First-principles data

1. barium bismuth niobium oxide (Ba<sub>2</sub>BiNbO<sub>6</sub>) (P4/mmm, No. 123), at 4.5 gigapascals: GGA-PBE mean atomic volume 16 A^3/atom
2. rhenium molybdenum oxide (ReMoO<sub>6</sub>) (P4/mmm, No. 123): LDA lowest zone-centre optic mode frequency (negative when imaginary) -46.47 cm-1
3. intermetallic NiFe (C2/m, No. 12), +1.6% strain applied along the [001] axis: PET-OMat-S (machine-learned potential) mean atomic volume 11 A^3/atom [expt.: unstrained NiFe (P4/mmm): volume 11.49 Å³/atom (diffraction)]
4. ordered CoGa<sub>0.5</sub>Al<sub>0.5</sub> (P4/mmm, No. 123): GGA-PBE mean atomic volume 12 A^3/atom
5. ordered Hf<sub>0.5</sub>Ti<sub>0.5</sub>NbCN (P3m1, No. 156), +2% strain applied along the [11-20] axis: MS2 DOS within ~0.2 eV of E<sub>F</sub> 0.212 states/eV per atom
6. ordered In<sub>0.4</sub>Ga<sub>0.2</sub>Al<sub>0.4</sub>P (Cm, No. 8), (010) plane strained biaxially by -3%, remaining dimensions unchanged: GGA-PBE ⟨d<sub>NN</sub>⟩ 2.368 Å, shortest P–neighbor distance in the first coordination shell 2.324 Å, longest P–X distance (X = first-shell neighbor) 2.517 Å
7. ordered W<sub>0.75</sub>Mo<sub>0.25</sub>Se<sub>3</sub> (P4, No. 75), at 1 gigapascals: GFN1-xTB (tight binding) mean atomic volume 25 A^3/atom
8. HgSO<sub>4</sub> (mercuric sulfate) (F-43m, No. 216), at 4 gigapascals: HSE06@PBE theoretical minimum direct energy gap 4.403 eV
9. intermetallic YPt<sub>5</sub> (P6/mmm, No. 191): GGA-PBEsol (remark: doubtful) DOS within ~0.2 eV of E<sub>F</sub> 0.631 states/eV per atom
10. ordered Ge<sub>0.25</sub>Si<sub>0.75</sub>O<sub>2</sub> (Fmm2, No. 42): MACE-MPA-0 (machine-learned potential) mean atomic volume 19 A^3/atom
11. cubic perovskite strontium stannate, at 4 gigapascals: rigid-ion Morse (force field) mean atomic volume 13 A^3/atom [expt.: SrSnO3 (Pnma) at ambient pressure: volume 13.07 Å³/atom (diffraction)]
12. ordered Ge<sub>0.375</sub>Si<sub>0.625</sub> (Pmm2, No. 25), under biaxial strain of +4.5% in the (001) plane: GGA-PBEsol longest Ge–X distance (X = first-shell neighbor) 2.458 Å, perpendicular strain ε<sub>⊥</sub> along the (001) normal -3.764 %